First-principles data

formula  symmetry  system  experimental value  method  remark  result
ordered Hf0.25Zr0.25Ti0.5S2  P1, #1  -  -  PET-MAD-S 1.6 (machine-learned potential)  -  average volume per atom 19 A^3/atom
TaWAl10  P312, #149  -  -  r2SCAN meta-GGA  -  lattice parameter a 4.907 Å; length of lattice vector c 8.903 Å
lead sulphide  -  (001) surface slab, film thickness ~15 Å  -  PBEsol+U  -  E_vac − E_VBM 4.2 eV
KCd13  Fm-3c, #226  Mg dopant on a Cd site (Mg_Cd) (12-fold site), site fraction 1/26  -  revPBE  doubtful: the k-mesh, or the interpolation on it, may be too coarse  near-Fermi-level density of states (DOS, window half-width ≈ 0.4 eV) 0.229 states/eV per atom
Sr3AsCl3  Pm-3m  neutral Cl vacancy, 28-atom cell, from the pure elements  -  DFT (PBEsol)  -  defect formation energy 4.5 eV
rhombohedral perovskite AlLaO3  -  neutral missing La atom (v_La), 40-atom simulation cell  -  DFT (PBE)  doubtful: the moment doesn't fit the electron count, so bands are partly filled on this k-mesh  total magnetic moment per cell 1.358 μ_B; maximum site-projected spin moment 0.060 μ_B
ordered NiGe0.5Si0.5(010) surface  Pmc2_1, #26  5.7 Å thin film  -  DFT (PBE)  -  γ_surf 1.9 J/m^2
SiGeAs2O  P21  -  -  mBJ  -  hole conductivity effective mass (directional harmonic mean) 0.602 mₑ
TiAl3-type VPt3  -  -  volume = 14.36 Å³/atom (diffraction)  DFT (PBEsol)  -  average volume per atom 14 A^3/atom
LiAg3O2  Ibam, #72  neutral missing Li atom (v_Li), 24-atom simulation cell, with respect to the elemental phases  -  PET-MAD-S 1.6 (machine-learned potential)  -  defect formation energy 3.6 eV
InGaAl4N6  R3, #146  -  -  r2SCAN meta-GGA  doubtful: it includes the strain energy of another functional's geometry  formation energy referenced to the R3 phases of GaAl2N3 and InAl2N3 -1.729 meV atom⁻¹
barium yttrium niobate(110) surface  Fm-3m, #225  5.9 Å thin film  -  r2SCAN meta-GGA  -  γ_surf 1.3 J/m^2